DFT results

PBE gives half-Heusler TiPtGe [F-43m] a formation enthalpy of -0.9 eV per atom. WC predicts that CrSi [P2_13] (remark: doubtful: it includes the strain energy of another functional's geometry) has a formation enthalpy of -0.3 eV per atom. In the lab, CrSi (P213) shows a formation enthalpy of -15 kcal/mol, or -0.325 eV/atom (298 K). revPBE gives Mn2HgS3 [Imm2] (remark: doubtful: it includes the strain energy of another functional's geometry) a formation enthalpy of -0.6 eV per atom. LDA gives a 2D sheet of PdPtSTe [R3m] (number of layers: 1) (remark: doubtful: it includes the strain energy of another functional's geometry) a formation enthalpy of -0.2 eV per atom. revPBE+D3(BJ) gives Tl3Al3Se5Te [Cm] (remark: doubtful: it includes the strain energy of another functional's geometry) a formation enthalpy of -0.4 eV per atom. PBE predicts that cubic BAs [F-43m] has a formation enthalpy of 0.0 eV per atom. PET-MAD-S 1.6 (machine-learned potential) predicts that Nb3W3C5 [Cm] has a formation enthalpy of -0.3 eV per atom. PET-MAD-S 1.6 (machine-learned potential) predicts that InGaNAs [P3m1] has a formation enthalpy of -0.2 eV per atom. SevenNet-l3i5+D3(BJ) (machine-learned potential) predicts that RbAlHf2SO5 [Pmmm] has a formation enthalpy of -2.5 eV per atom. PBE predicts that spinel ZnSc2O4 has a formation enthalpy of -2.9 eV per atom. LDA gives a 2D sheet of In3GaS4 (remark: doubtful: it includes the strain energy of another functional's geometry) a formation enthalpy of -0.6 eV per atom. SevenNet-0+D3(BJ) (machine-learned potential) gives M'-type YTaO4 a formation enthalpy of -3.4 eV per atom. Experiment gives it a formation enthalpy of -2067 kJ/mol, or -3.571 eV/atom (M' monoclinic, powder, 298 K, oxide melt solution calorimetry with literature oxide enthalpies). r2SCAN predicts that hexagonal YPdAl [P-62m] has a formation enthalpy of -0.9 eV per atom. PBEsol+D3(BJ) predicts that CdAs [Pbca] (remark: doubtful: it includes the strain energy of another functional's geometry) has a formation enthalpy of 0.0 eV per atom. PBE+D4 predicts that CsAg3S2 [C2/m] (remark: doubtful: it includes the strain energy of another functional's geometry) has a formation enthalpy of -0.4 eV per atom. PBE predicts that Pt3Au [C2/c] (remark: doubtful: it includes the strain energy of another functional's geometry) has a formation enthalpy of 0.1 eV per atom.